Calculated properties

Task: estimate the PBE result for Al1 As3 B1 Ga1 (P3m1, #156) (+1.6% equibiaxial strain in (0001)) (remark: without LO-TO splitting).
Answer: highest optical phonon frequency at Γ 603 cm-1

Q: What does PBE give for the indium gallium telluride InGaTe2 (I222, #23) (-1.5% equibiaxial strain in (001)) (remark: without LO-TO splitting)?
A: The highest optical phonon frequency at Γ is 198 cm-1.

Task: estimate the MACE-MPA-0 (machine-learned potential) result for the magnesium zinc oxide MgZn3O4 (P-4m2, #115) (+1.5% strain applied along the [110] axis) (remark: without LO-TO splitting).
Answer: highest optical phonon frequency at Γ 563 cm-1

Q: What does MACE-MPA-0 (machine-learned potential) give for anti-NiAs-type NbN ((0001) in-plane biaxial strain of +1.6%, no out-of-plane cell relaxation) (remark: without LO-TO splitting)?
A: The highest optical phonon frequency at Γ is 601 cm-1.

Q: What does GFN1-xTB (tight binding) give for As1 Ga4 P3 (Amm2, #38) (remark: without LO-TO splitting)?
A: The highest optical phonon frequency at Γ is 311 cm-1.

Task: estimate the PET-OMAD-S (machine-learned potential) result for Al1 In5 N2 Sb4 (P3m1, #156) (remark: without LO-TO splitting).
Answer: highest optical phonon frequency at Γ 707 cm-1

Task: estimate the LDA result for the indium gallium antimonide In3GaSb4 (P-43m, #215) (remark: doubtful; without LO-TO splitting).
Answer: highest optical phonon frequency at Γ 191 cm-1

Q: What does PBE+D3(BJ) give for the tungsten molybdenum selenide WMo3Se8 (P-6m2, #187) (sheared by +1.5% between the [0001] and [11-20] axes) (remark: without LO-TO splitting)?
A: The highest optical phonon frequency at Γ is 350 cm-1.

Q: What does LDA give for intermetallic Ag3Cu3Sn2 (Pmm2, #25) (remark: without LO-TO splitting)?
A: The highest optical phonon frequency at Γ is 193 cm-1.

Q: What does PBEsol give for As2 In4 P1 Sb1 (Cm, #8) (remark: without LO-TO splitting)?
A: The highest optical phonon frequency at Γ is 300 cm-1.

Task: estimate the r2SCAN result for Si1 Sn1 (P6_3mc, #186) (remark: without LO-TO splitting).
Answer: highest optical phonon frequency at Γ 349 cm-1

Q: What does PBEsol give for Cl1 H1 Na2 (R-3m, #166) (+3% equibiaxial strain in (0001)) (remark: without LO-TO splitting)?
A: The highest optical phonon frequency at Γ is 631 cm-1.

Q: What does PBE give for Ba1 O6 Pb1 Sn1 Sr1 (P3m1, #156) (remark: without LO-TO splitting)?
A: The highest optical phonon frequency at Γ is 574 cm-1.

Q: What does SevenNet-l3i5+D3(BJ) (machine-learned potential) give for a 2D slab of Bi1 I6 Sb1 (remark: without LO-TO splitting)?
A: The highest optical phonon frequency at Γ is 144 cm-1.

Task: estimate the PBE result for the palladium mercury carbide Pd3HgC (Pm-3m, #221) (remark: without LO-TO splitting).
Answer: highest optical phonon frequency at Γ 323 cm-1

Q: What does PBEsol give for Bi1 I1 O2 Sr1 (Cmcm, #63) (-1% strain applied along the [100] axis) (remark: without LO-TO splitting)?
A: The highest optical phonon frequency at Γ is 523 cm-1.

Task: estimate the LDA result for intermetallic TiTaCoAl5 (P4/mmm, #123) (remark: without LO-TO splitting).
Answer: highest optical phonon frequency at Γ 387 cm-1

Task: estimate the PBE result for Ba2SnTiO6 (R-3m) (on the lattice of Pb2SnTiO6) (remark: without LO-TO splitting).
Answer: highest optical phonon frequency at Γ 739 cm-1

Task: estimate the Tersoff (force field) result for Ge2 Si1 (I-4m2, #119) (+1% equibiaxial strain in (110)) (remark: without LO-TO splitting).
Answer: highest optical phonon frequency at Γ 431 cm-1

Task: estimate the PBE result for WC-type TaN (-1.5% equibiaxial strain in (0001)) (remark: without LO-TO splitting).
Answer: highest optical phonon frequency at Γ 545 cm-1

Task: estimate the PBEsol result for TiSiC2 (P63mc) (remark: without LO-TO splitting).
Answer: highest optical phonon frequency at Γ 790 cm-1

Q: What does PET-MAD-S 1.6 (machine-learned potential) give for As1 H1 Li4 (I4_1/a, #88) (remark: without LO-TO splitting)?
A: The highest optical phonon frequency at Γ is 940 cm-1.

Task: estimate the PBE result for the potassium niobium oxide KNbO3 (Amm2, #38) (sheared by +4.5% between the [001] and [010] axes) (remark: without LO-TO splitting).
Answer: highest optical phonon frequency at Γ 633 cm-1
Experiment gives unstrained KNbO3 (orthorhombic perovskite, Amm2) a highest zone-centre phonon of 601 cm⁻¹ (ceramic, Raman).

Q: What does PET-OMat-S (machine-learned potential) give for ZrTiN2 (P4/mmm) (+1% uniaxial strain along [001], other dimensions held) (remark: without LO-TO splitting)?
A: The highest optical phonon frequency at Γ is 533 cm-1.